Simulation summary

CoPdCu (space group Imm2, no. 44)
functional: MACE-MPA-0 (machine-learned potential)
shear modulus (Hill average): 62.14 GPa
Young's modulus (Hill average): 164.2 GPa
Poisson's ratio (Hill average): 0.321
longitudinal speed of sound in a polycrystal: 4.921 km/s
transverse speed of sound in a polycrystal: 2.525 km/s
elastic Debye temperature: 358.1 K

MgAg2MoSe4 (space group I-4, no. 82)
functional: PBEsol
remark: not the ground state
bulk modulus: 56 GPa

Sr3Al2O6 (space group I4/mmm, no. 139), +2.4% (100) biaxial strain
functional: r2SCAN
electron effective mass: 0.58 electron masses

Nb2MoIrO8 (space group Imm2)
functional: LAK
remark: doubtful: it includes the strain energy of another functional's geometry
formation energy: -2.21 eV per atom

TiGaBr6 (space group R-3, no. 148)
functional: LDA
density of states within about 0.2 eV of the Fermi level: 0.309 states/eV per atom
shear modulus (Hill average): 23.77 GPa
Young's modulus (Hill average): 58.58 GPa
elastic constant C11: 62.51 GPa
elastic constant C12: 16.86 GPa
elastic constant C13: 24.46 GPa

CuSbF6 (space group P3m1, no. 156)
functional: PBEsol
density of states within about 0.4 eV of the Fermi level: 0.250 states/eV per atom
spin polarisation near the Fermi level: -36.83 %
largest spin moment on one atom: 0.658 μB

Ta2Mn3Al (space group Cmmm, no. 65)
functional: MS-B86bl
density of states within about 0.2 eV of the Fermi level: 0.478 states/eV per atom
spin polarisation near the Fermi level: -81.50 %
largest spin moment on one atom: 1.055 μB

Mg4RhPd2Ag (space group R-3m, no. 166), +1% (0001) biaxial strain
functional: PBEsol
density of states within about 0.2 eV of the Fermi level: 0.424 states/eV per atom
energy relative to the unstrained cell: 2.058 meV/atom
mean in-plane stress, positive in tension: 2.099 GPa

CaMgSn2Al (space group I-4m2, no. 119)
functional: MACE-MPA-0 (machine-learned potential)
lowest optical phonon at the zone centre (negative if imaginary): 39.63 cm⁻¹

UPdAs2 (space group P4/nmm, no. 129)
functional: PBEsol+SOC
density of states within about 0.2 eV of the Fermi level: 1.279 states/eV per atom
largest spin moment on one atom: 0.987 μB
largest orbital moment on one atom, in size: 1.675 μB
observed: ordered moment = 1.69 μB (for U, 8.7 K, neutron diffraction)

AgTaO3 (space group C2/m, no. 12)
functional: PBEsol
onset of strong absorption (10 per μm): 2.954 eV
reflectance at 589 nm: 19.41 %
refractive index at 589 nm: 2.575
extinction coefficient at 589 nm: 0.026
refractive index at 193 nm: 1.986

Cr2FeGa (space group F-43m, no. 216)
functional: PET-OMat-S (machine-learned potential)
formation energy: 0.06 eV per atom

InMn4NiSe8 (space group F-43m, no. 216)
functional: PBEsol
formation energy: -0.38 eV per atom

CdZn7Se8 (space group P3m1, no. 156)
functional: r2SCAN-L
calculated smallest direct gap: 1.239 eV

ZrPt3Ge2Si2 (space group Pm, no. 6)
functional: mBEEF
remark: doubtful: it includes the strain energy of another functional's geometry
formation energy: -0.52 eV per atom

YCu2GeP (space group I4mm, no. 107)
functional: HSE06
density of states within about 0.2 eV of the Fermi level: 0.385 states/eV per atom

CaGe2P2 (space group R-3m, no. 166), -1.6% (0001) biaxial strain
functional: r2SCAN
volume: 20.3 Å³ per atom

LaAgIn2Al (space group I-4m2)
functional: r2SCAN
volume: 24.2 Å³ per atom

In4CO4 (space group Cmc21)
functional: PBEsol
hole mass (harmonic mean over directions): 0.513 m_e

RbLiZnTe2 (space group I-4m2)
functional: LDA
shear modulus (Hill average): 17.39 GPa
Young's modulus (Hill average): 44.02 GPa
elastic constant C11: 66.82 GPa
elastic constant C12: 13.06 GPa
elastic constant C13: 19.23 GPa

Pd (space group Im-3m, no. 229)
functional: PBEsol
remark: doubtful
energy relative to the P63/mmc structure: 42.10 meV/atom

MnAu2Sn (space group Fm-3m, no. 225)
functional: OFR2
calculated band gap: 0.00 eV

Ba4NiAgO8 (space group Cmmm, no. 65), uniaxially strained by +1% along [100]
functional: r2SCAN
magnetic moment: 0.05 μB per atom

HfTaSnS6 (space group P3m1)
functional: SCAN
remark: doubtful: it includes the strain energy of another functional's geometry
formation energy: -1.09 eV per atom

MoCo4Ga3 (space group P4/mmm, no. 123)
functional: HSE06
remark: doubtful: a missing or small moment may come from starting with too little spin, or none
density of states within about 0.2 eV of the Fermi level: 0.188 states/eV per atom

LaPtAlO6 (space group P312, no. 149)
functional: MACE-MPA-0 (machine-learned potential)
volume: 13.2 Å³ per atom

Pd3Fe2Co (space group Cm)
functional: MACE-MPA-0 (machine-learned potential)
bulk modulus: 158 GPa

Ti3TaAl2N2 (space group P-3m1), P-3m1 order with 17% unlike pairs
functional: r2SCAN
volume: 13.3 Å³ per atom

Fe2Co9Pd (space group P3m1), -2% uniaxial strain along [0001]
functional: r2SCAN
density of states within about 0.4 eV of the Fermi level: 0.822 states/eV per atom
spin polarisation near the Fermi level: -68.35 %
largest spin moment on one atom: 2.841 μB

Cd4MgHgBe2Te8 (space group Imm2, no. 44), under +3.6% shear between [001] and [010]
functional: PET-OMat-S (machine-learned potential)
energy relative to the unstrained cell: 2.882 meV/atom
shear stress: 0.784 GPa

Ruddlesden–Popper Sr4Cr3O10, -0.8% (001) biaxial strain
functional: r2SCAN
remark: not the ground state
volume: 11.9 Å³ per atom

Bi2S2Te (space group I4/mmm)
functional: HSEsol
density of states within about 0.2 eV of the Fermi level: 0.267 states/eV per atom